DFT results

Crystal, Symmetry, System, Theory, Remark, Result, experiment
barium strontium titanium oxide (Ba₂SrTi₃O₉), No. 65, pressurized to 12 GPa, r2SCAN, -, volume 11.8 Å³/atom, -
PbSi₃C₂Ge₂, No. 38, -, PBEsol, -, density of states within about 0.2 eV of the Fermi level 0.255 states/eV per atom, -
NiCo₅Pd₂ intermetallic, No. 156, ε_biax = -3% in the (0001) plane, LDA, -, "density of states within about 0.2 eV of the Fermi level 0.978 states/eV per atom; spin polarisation near the Fermi level -46.81 %; largest spin moment on one atom 1.637 μB; energy relative to the unstrained cell 35.68 meV/atom; mean in-plane stress, positive in tension -17.99 GPa", -
2H-WSe₂, -, "-3.6% biaxial strain in (0001), no Poisson relaxation", GFN1-xTB (tight binding), without LO-TO splitting, highest zone-center phonon frequency 323 cm-1, unstrained WSe2 (P63/mmc): highest zone-centre phonon 310 cm⁻¹ (resonant Raman scattering)
KMgSb, P4/nmm, -, PBEsol, without LO-TO splitting, highest zone-center phonon frequency 266 cm-1, -
B2 AuCd, Pm-3m, -, LDA, -, formation energy -0.17 eV/atom, formation enthalpy -37.8 kJ/mol
hafnium zirconium niobium oxide (Hf₂ZrNbO₈), No. 25, uniaxially strained by -0.75% along [100], SevenNet-l3i5 (machine-learned potential), -, volume 11.4 Å³/atom, -
Nb₂TaCN₂, No. 8, -, SevenNet-l3i5 (machine-learned potential), -, volume 11.2 Å³/atom, -